Calculated properties

In the lab, TlCuPSe3 (P21/c) shows a = 7.504, b = 9.308, c = 11.35 Å (X-ray diffraction, on the paper's own axes). With r2SCAN, we obtain for monoclinic TlCuPSe₃ in P2₁/c a unit cell dimension a of 7.570 Å, a cell parameter along the b axis of 9.332 Å and a c-axis lattice parameter of 11.43 Å.

With r2SCAN, we obtain for Si_Ge in hexagonal BaNi₂Ge in P6₃/mmc (1 in 8) a unit cell dimension a of 4.122 Å, a c-axis lattice parameter of 11.10 Å, a doped-site bond distance d_avg, averaged over the 6 nearest neighbours of 2.365 Å and an atomic volume change ΔΩ/Ω0 of -0.463 %.

Calculations on Li substituting for Mg (site 1 of 3) in Mg3MoO6 in R3 (1 in 21) with r2SCAN yield a unit cell dimension a of 5.120 Å, a c-axis lattice parameter of 13.82 Å, a doped-site bond distance d_avg, averaged over the 6 nearest neighbours of 2.182 Å and an atomic volume change ΔΩ/Ω0 of -0.032 %.

Calculations on In_Cd in hexagonal LiCdBO₃ in P-6 (1 in 6) with r2SCAN yield a unit cell dimension a of 8.303 Å, a c-axis lattice parameter of 3.295 Å, a doped-site bond distance d_avg, averaged over the 5 nearest neighbours of 2.211 Å and an atomic volume change ΔΩ/Ω0 of 1.063 %.

When NbS2 (P-3m1) is measured, a = 3.42, c = 5.938 Å (film, 293 K, synchrotron powder XRD). Calculations on 1T-NbS₂ with r2SCAN+D3(BJ) yield a unit cell dimension a of 3.371 Å and a c-axis lattice parameter of 5.882 Å.

Calculations on cubic La₇In in Fm-3m with r2SCAN yield a unit cell dimension a of 10.30 Å.

Calculations on Ti10PdSb5 in C2 with r2SCAN yield a unit cell dimension a of 11.74 Å, a cell parameter along the b axis of 10.49 Å and a c-axis lattice parameter of 5.267 Å.

With r2SCAN, we obtain for InAlPSb in P21/m a unit cell dimension a of 3.806 Å, a cell parameter along the b axis of 4.969 Å, a c-axis lattice parameter of 9.813 Å, a calculated density of 5.308 g/cm³, an average nearest-neighbor distance ⟨dNN⟩ of 2.582 Å and a β (conventional cell) of 96.87 °.

With r2SCAN, we obtain for Se_S in cubic Pd₃S₄ in Fd-3m (1 in 32) a unit cell dimension a of 10.06 Å, a doped-site bond distance d_avg, averaged over the 4 nearest neighbours of 2.487 Å and an atomic volume change ΔΩ/Ω0 of 0.477 %.

Calculations on TaVRh6 in P4/mmm with r2SCAN yield a unit cell dimension a of 5.408 Å and a c-axis lattice parameter of 3.816 Å.

Calculations on Mg_Ca in orthorhombic CaCu₂O₃ in Pmmn (1 in 8) with r2SCAN yield a unit cell dimension a of 4.061 Å, a cell parameter along the b axis of 9.991 Å, a c-axis lattice parameter of 3.509 Å, a doped-site bond distance d_avg, averaged over the 6 nearest neighbours of 2.169 Å and an atomic volume change ΔΩ/Ω0 of -2.394 %.

With PBEsol, we obtain for Mn_Si (site 4 of 5) in monoclinic Si₅CGe₄ in Cm (1 in 20) a unit cell dimension a of 19.74 Å, a cell parameter along the b axis of 3.673 Å, a c-axis lattice parameter of 5.276 Å, a doped-site bond distance d_avg, averaged over the 4 nearest neighbours of 2.301 Å and an atomic volume change ΔΩ/Ω0 of -1.351 %.

With r2SCAN, we obtain for Pb_Sb (site 1 of 2) in tetragonal Zr₂TiNi₄Sb₄ in I-42m (1 in 12) a unit cell dimension a of 6.005 Å, a c-axis lattice parameter of 11.99 Å, a doped-site bond distance d_avg, averaged over the 4 nearest neighbours of 2.674 Å and an atomic volume change ΔΩ/Ω0 of 0.625 %.

With HSE06, we obtain for Be_Si in monoclinic Lu₂Si₂O₇ in C2/m (1 in 6) a unit cell dimension a of 6.760 Å, a cell parameter along the b axis of 8.794 Å, a c-axis lattice parameter of 4.763 Å, a doped-site bond distance d_avg, averaged over the 4 nearest neighbours of 1.605 Å and an atomic volume change ΔΩ/Ω0 of -0.263 %.

Calculations on Bi_Sb (next to 4 Ga) in trigonal Ga₅AlAs₄Sb₂ in P3m1 (1 in 8) with r2SCAN yield a unit cell dimension a of 4.116 Å, a c-axis lattice parameter of 20.38 Å, a doped-site bond distance d_avg, averaged over the 4 nearest neighbours of 2.657 Å and an atomic volume change ΔΩ/Ω0 of 0.496 %.

Calculations on P_S (next to 2 Pd and 1 Pt) in monoclinic PtPdS₄ in C2/m (1 in 24) with r2SCAN+D3(BJ) yield a unit cell dimension a of 10.95 Å, a cell parameter along the b axis of 3.529 Å, a c-axis lattice parameter of 6.106 Å, a doped-site bond distance d_avg, averaged over the 3 nearest neighbours of 2.349 Å and an atomic volume change ΔΩ/Ω0 of -1.140 %.